r²SCAN predicts that rhombohedral Cr4S3Se3 (space group R3, #146) has a theoretical smallest direct gap of 0.388 eV. HSE06@PBE predicts that zinc blende indium monophosphide (-0.75% uniaxial deformation along [110]) has a theoretical smallest direct gap of 1.312 eV. As measured, unstrained InP (F-43m) has a band gap of 1.34 eV (298 K). r²SCAN gives Tl3SbS3 (space group R3m) a theoretical smallest direct gap of 1.785 eV. MS2 gives rhombohedral ScGaN2 (space group R-3m, #166) (same cell size and shape as ScInN2) a theoretical smallest direct gap of 1.965 eV. HSE predicts that 2H-LiNbS2 (space group P63/mmc, #194) has a theoretical smallest direct gap of 2.242 eV. HSE06@PBE gives cubic Na4BrCl3 (space group Pm-3m, #221) (+1.5% equibiaxial strain in (001)) a theoretical smallest direct gap of 6.034 eV. HSE predicts that Sn2SSe3 (space group P3m1) (at 3 GPa) has a theoretical smallest direct gap of 1.520 eV. HSE06@PBE predicts that monoclinic InGa4AlN6 (space group Cm, #8) (-1% uniaxial deformation along [100]) has a theoretical smallest direct gap of 2.992 eV. r²SCAN+D3(BJ) predicts that rhombohedral Si2O3H2 (space group R-3, #148) (-1.2% uniaxial deformation along [0001]) has a theoretical smallest direct gap of 6.999 eV. LDA predicts that alpha-trisilicon tetranitride has a theoretical smallest direct gap of 4.659 eV. Experimentally, it has an optical gap of 5.6 eV (powder, diffuse reflectance edge). r²SCAN predicts that cubic Al3InN4 (space group Pm-3m, #221) has a theoretical smallest direct gap of 4.067 eV. HSE06@PBE gives an ultrathin sheet of Zn2PBr (ε_xx = +1.5%, other strain components zero, x ∥ shortest lattice vector) a theoretical smallest direct gap of 1.201 eV. HSE gives Ge3Si (space group P-6m2) a theoretical smallest direct gap of 0.957 eV. GGA-PBEsol gives an ultrathin sheet of SnPt2S2Te3Se a theoretical smallest direct gap of 1.289 eV. GW (G0W0@PBE) predicts that monoclinic Ge4SSeTe2 (space group Pm, #6) (-0.8% equibiaxial strain in (001)) has a theoretical smallest direct gap of 0.928 eV. GW (G0W0@LDA) predicts that CdI2-type stannic selenide (-1.5% (0001) biaxial strain, out-of-plane dimension fixed) has a theoretical smallest direct gap of 1.512 eV. Measurements on unstrained SnSe2 (CdI2 type, P-3m1) find a smallest direct gap of 1.97 eV (single crystal, 77 K, allowed direct transitions, optical absorption edge). HSE gives wurtzite MgTe (space group P63mc) a theoretical smallest direct gap of 3.135 eV. As measured, it has a band gap of 3.49 eV (β, wurtzite, direct). r²SCANh predicts that tetragonal ScAlN2 (space group P4/mmm, #123) (+2% equibiaxial strain in (110)) has a theoretical smallest direct gap of 1.849 eV. GW (G0W0@PBE) gives w-BN (space group P63mc) (-3% uniaxial strain along [11-20], other dimensions held) a theoretical smallest direct gap of 10.18 eV. As measured, BN (hexagonal (h-BN), P63/mmc) has a smallest direct gap of 6.45 eV (film, doped, 300 K, photocurrent excitation spectroscopy). GGA-PBEsol predicts that tetragonal TaSbO5 (space group I4mm, #107) (at a pressure of 2 GPa) has a theoretical smallest direct gap of 2.003 eV. PW91 predicts that rhombohedral In3ScO6 (space group R3, #146) (same cell size and shape as Y3ScO6) has a theoretical smallest direct gap of 1.853 eV. WC predicts that trigonal InGaN2 (space group P3m1, #156) has a theoretical smallest direct gap of 0.172 eV. Experiment gives In0.5Ga0.5N (alloy, wurtzite, P63mc) a band gap of 1.75 eV (film, 295 K, optical absorption). HSE predicts that an ultrathin sheet of GeSe (germanium(II) selenide) has a theoretical smallest direct gap of 1.549 eV. r²SCAN0 predicts that orthorhombic Sr2CaF6 (space group Immm, #71) (+2.4% equibiaxial strain in (001)) has a theoretical smallest direct gap of 10.24 eV. HSE gives cubic barium zirconium oxide (at a pressure of 4 GPa) a theoretical smallest direct gap of 5.031 eV. In the lab, BaZrO3 (cubic perovskite, Pm-3m) at ambient pressure shows a smallest direct gap of 4.89 eV (UV-visible transmittance). GGA-PBE predicts that monoclinic HfZrO4 (hafnium zirconate) (space group P21, #4) (+3% equibiaxial strain in (010)) has a theoretical smallest direct gap of 4.100 eV. LAK gives Mg2AsCl (space group R3m) (-3% biaxial strain in the (0001) plane) a theoretical smallest direct gap of 0.266 eV. LDA predicts that Al2TeSe (space group R3m) has a theoretical smallest direct gap of 1.145 eV. r²SCAN gives tetragonal Pb2ZrTiO6 (lead zirconate titanate 50/50) (space group P4/mmm, #123) (same cell size and shape as Ba2ZrTiO6) a theoretical smallest direct gap of 2.715 eV. GGA-PBE gives rhombohedral InGaO3 (space group R3c, #161) (+1.6% uniaxial deformation along [11-20], cell otherwise fixed) a theoretical smallest direct gap of 1.711 eV. Measurements on unstrained InGaO3 (β-Ga2O3 type, C2/m) find a band gap of 3.3 eV (approximate). GGA-PBEsol predicts that NaLiAl2O4 (space group C2221) has a theoretical smallest direct gap of 4.056 eV. HSE06@PBE gives orthorhombic GaB3N3As (space group Pmm2, #25) (at a pressure of 2 GPa) a theoretical smallest direct gap of 1.752 eV.